ordered Sc₀.₅Ga₀.₅YN₂ (space group Cmmm) (constrained to the ScIn₂GaN₄ lattice) was studied in HLE16, where its me* equals 0.33 m0.
NbPtAg3Pd (space group Pm) (Amm2 order) was studied in HSE (remark: doubtful: it includes the strain energy of another functional's geometry), where its E − E(Pm ordering) equals -6.790 meV atom⁻¹.
Within evGW0@r2SCAN, La2ScInO6 (space group C2/m) is found to have a calculated bandgap of 6.2 eV.
C8H8OS2 (space group P-1) (+0.5% biaxial strain in the (001) plane) was studied in r2SCAN+D3(BJ), where its reciprocal of the direction-averaged inverse hole effective mass equals 4.308 m0, its ΔE vs. the undeformed cell equals -0.020 meV atom⁻¹ and its mean in-plane stress (negative in compression) equals 0.111 GPa.
Within MACE-MPA-0 (machine-learned potential), LiICl2 (space group P63/mmc) is found to have a formation energy from the elements of -1.1 eV/atom.
Ca2 Cu1 O8 Pb1 Si2 (space group P-3m1) (constrained to the BaCa₂CuSi₂O₈ lattice) was studied in revTPSS, where its net spin moment equals 0.1 Bohr magnetons per atom.
Bi1 Ni1 Pd1 Sb1 Sr1 (space group P4/nmm) was studied in GGA-PBEsol, where its DOS near EF (about ±0.2 eV) equals 0.526 states/eV per atom.
Ag3 Hg1 (space group Pm-3m) was studied in vdW-DF3-opt2, where its DOS near EF (about ±0.2 eV) equals 0.276 states/eV per atom and its mean Fermi velocity ⟨vF⟩ equals 12.00 10⁵ m/s.
Within r²SCAN, ordered SrSi₀.₅Ge₀.₅H₆ (space group R-3m) (+1.2% equibiaxial strain in (0001)) is found to have a calculated smallest direct gap of 2.668 eV.
Within BEEF-vdW, Cu3 Ga1 Ti2 (space group Cmmm) is found to have an atomic volume of 15 Å3/atom.
Within r²SCAN, ordered In₀.₅Al₀.₅Te (space group R-3m) is found to have a bulk modulus K of 38 GPa.
Within MACE-MPA-0 (machine-learned potential), Sr2ZrPdO6 (space group Fm-3m) (remark: without LO-TO splitting) is found to have a top zone-centre optical mode of 707 1/cm.
Within r²SCAN, ordered Cd₀.₂₅Hg₀.₇₅S (space group R3m) is found to have a formation energy from the elements of -0.3 eV/atom.
A sheet of SnMoS4 (+1.6% biaxial strain in its plane) was studied in r²SCAN, where its E_vac − E_CBM equals 5.9 eV.
Within HSE, Cu7 Nb6 (space group R-3m) is found to have a minimum optical phonon frequency ω_min at the Γ point (imaginary modes negative) of 85.30 1/cm.
Al3 Rh4 Sc1 (space group R-3m) was studied in GGA-PBEsol, where its calculated bandgap equals 0.0 eV.
Fe2 Ni3 Pd2 (space group C2/m) (-0.8% equibiaxial strain in (001)) was studied in GGA-PBEsol, where its net spin moment equals 1.2 Bohr magnetons per atom.
Ag8 Hf1 (space group I4/mmm) was studied in HSE12, where its atomic volume equals 18 Å3/atom.
Si2H2Cl4 (space group P21/c) was studied in rVV10, where its calculated smallest direct gap equals 4.406 eV.
Al4 Ge2 Pt1 Sc2 (space group I4/mmm) was studied in TPSS, where its DOS near EF (about ±0.2 eV) equals 0.402 states/eV per atom.
Within r²SCAN, Zr2RuPt3Si4 (space group P-4m2) (at 15 GPa) is found to have a DOS near EF (about ±0.2 eV) of 0.319 states/eV per atom.
In experiments on CuCNS (rhombohedral beta-CuCNS, R3m), the smallest direct gap is 3.84 eV (film, UV-vis absorption). Within DSH, beta-CuCNS (space group R3m) (ε_[11-20] = +0.8%, uniaxial) is found to have a calculated smallest direct gap of 4.823 eV.
Ni3Sn-type Ni₃In (at a pressure of 12 GPa) was studied in GGA-PBEsol, where its DOS near EF (about ±0.2 eV) equals 1.128 states/eV per atom, its spin polarization near EF equals -31.88 % and its largest local spin magnetic moment μ_spin equals 0.147 Bohr magnetons.
Within r²SCAN, ordered Ba₀.₅Ca₀.₅Pb₂ (space group Pnma) (+1.5% equibiaxial strain in (010)) is found to have an atomic volume of 35 Å3/atom.
Within r²SCAN, YAu4Hg2 (space group I4/mmm) is found to have an atomic volume of 21 Å3/atom.
Ca2RuRhO6 (space group C2/m) was studied in vdW-DF-cx, where its DOS near EF (about ±0.2 eV) equals 0.737 states/eV per atom.
Within PBEsol+D3, LaGeO2Br (space group I4mm) (remark: doubtful: it includes the strain energy of another functional's geometry) is found to have a formation energy from the elements of -2.3 eV/atom.
Within vdW-DF-cx, Cu1 In1 O6 Sn2 (space group R3) (ε = +2% along [11-20], all other strain components zero) is found to have a ΔE vs. the undeformed cell of 3.990 meV atom⁻¹ and an axial stress under uniaxial loading (tensile positive) of 4.909 GPa.
Al1 As1 Ba6 Sb1 (space group P-6) was studied in PET-OMat-S (machine-learned potential), where its formation energy from the elements equals -0.6 eV/atom.
UCaO4 (space group R-3m) was studied in r²SCAN, where its static k value equals 18.
Within HLE16, Cd1 Hg1 Se6 Zn4 (space group P3m1) is found to have a reciprocal of the direction-averaged inverse hole effective mass of 0.553 m0.
stibivanite (Sb2VO5) (space group C2/c) (no spin) was studied in vdW-DF, where its energy difference E − EFM (reference initialized as FM) equals 289.9 meV per V atom.